First-principles data

Calculations on Li1 Mg1 Pd1 Sn1 (331) (F-43m, #216) with r²SCAN yield a surface energy σ of 0.9 J/m². With r²SCAN, we obtain for double perovskite Ba2ZnMoO6 a density of 6.62 g/cm³, an energy above the convex hull of competing phases of -6 meV per atom and a cohesive energy (E_coh) of 5.41 eV/atom. Calculations on the He_i defect in Au3 Pd4 (Immm, #71) with r²SCAN yield an Eb of one added He atom of -3.29 eV, a relaxation volume Ω_rel of an interstitial helium atom of 10.2 Å^3 and a ΔM_tot of the cell on adding one He atom of 0.00 μB. Calculations on F3 In1 (R-3c, #167) with r²SCAN yield a magnetic moment per atom of 0.0 Bohr magnetons per atom. Calculations on Na2TlGdCl6 (R-3) with r²SCAN yield a density of 3.39 g/cm³, an energy above the convex hull of competing phases of 40 meV per atom and a cohesive energy (E_coh) of 3.71 eV/atom. With r²SCAN, we obtain for Bi1 La3 O6 (Ia-3, #206) an average volume per atom of 18 Å³ per atom. Calculations on Au2 Sb3 (10-12) (P6_3/mmc, #194) with r2SCAN+D4 yield a work function Φ of 4.6 eV. With r²SCAN, we obtain for N3 Ti2 Zr2 (C2/m, #12) a formation energy per atom of -1.8 eV/atom. With r2SCAN+U, we obtain for F1 Na1 Ni1 O4 S1 (C2/c, #15) a density of 3.60 g/cm³ and an energy above the convex hull of competing phases of -13 meV per atom. Calculations on K1 Pb4 Se5 (101) (C2/m, #12) with r2SCAN+rVV10 yield a surface energy σ of 0.3 J/m². With r2SCAN+D4, we obtain for PtB (R-3m) a bulk modulus of 213 GPa. Calculations on K2 Ni1 O2 (I4/mmm, #139) with r2SCAN+U yield an average volume per atom of 20 Å³ per atom. Experimentally, K2 Ni1 O2 (I4/mmm) has a volume of 20.06 Å³/atom (diffraction). Calculations on As1 Ge3 Te4 (Imm2, #44) with r2SCAN+rVV10 (remark: with most of the surface rearranged) yield an elongation of the equilibrium crystal habit of 1.32, a flatness of the Wulff polyhedron of 1.034, a weighted surface energy γ̄ (Wulff shape) of 0.31 J/m², an energy of formation for a particle 5 nanometres in size of 0.095 eV/atom and an ECS sphericity of 0.94. With r2SCAN for the defects, against the other code's G0W0 band edges, we obtain for Bi1 O2 (C2/c, #15) a p-type pinning level above the G0W0 valence band edge of 1.05 eV and an n-type Fermi-level limit below the G₀W₀ conduction band edge of -0.26 eV. With r²SCAN, we obtain for Ba3 O4 Y1 (C2/m, #12) (remark: with most of the surface rearranged) an elongation of the equilibrium crystal habit of 1.43, a flatness of the Wulff polyhedron of 1.366, a Wulff area fraction of the main facet family of 55 %, a weighted surface energy γ̄ (Wulff shape) of 0.35 J/m², an energy of formation for a particle 5 nanometres in size of -2.823 eV/atom and an ECS sphericity of 0.85. Calculations on O12 Te3 W1 (P-1, #2) with derived from HSE06, and from the study of self-trapping (r2SCAN, with the carrier's self-interaction removed), with any spin-orbit correction yield a theoretical band gap (including any spin-orbit correction) minus the self-trapped hole level depth of 1.91 eV. With G0W0 from r2SCAN, we obtain for ordered ZnTe0.5S0.5 (P-4m2, #115) a theoretical fundamental band gap from G₀W₀ of 2.28 eV. In experiments on ZnTe0.5S0.5 (alloy), the band gap is 2.36 eV. With r2SCAN+rVV10, we obtain for the (121) surface of ZnAl2Se4 (I-4) a surface energy σ of 0.8 J/m². With G0W0 from r2SCAN (with r2SCAN's spin-orbit coupling added), we obtain for BiSiTe3 (P-31m) a theoretical direct QP gap (G₀W₀+SOC) of 0.43 eV and a theoretical minimum direct gap minus fundamental gap from G0W0 with spin-orbit coupling of 0.00 eV. Calculations on the (112) surface of scheelite-type BaMoO4 (I41/a) with r²SCAN yield a surface energy σ of 0.5 J/m². With r2SCAN+rVV10, we obtain for O12 Tm4 Zr3 (P-1, #2) a formation energy per atom of -4.0 eV/atom. With r2SCAN+rVV10, we obtain for GdFeO3-type NaPaO3 a density of 7.02 g/cm³, an energy above the convex hull of competing phases of 24 meV per atom and a cohesive energy (E_coh) of 6.64 eV/atom. Calculations on In2 Se2 Sr1 Te2 (Cccm, #66) with DD-RSH-CAM with spin-orbit coupling yield a theoretical band gap of 2.4 eV. With r2SCAN+rVV10, we obtain for Sc5SiTe5 (C2/m) a density of 5.13 g/cm³, an energy above the convex hull of competing phases of 34 meV per atom, a cohesive energy (E_coh) of 4.78 eV/atom and an electronic density of states at the Fermi level N(EF) of 0.27 per eV per atom.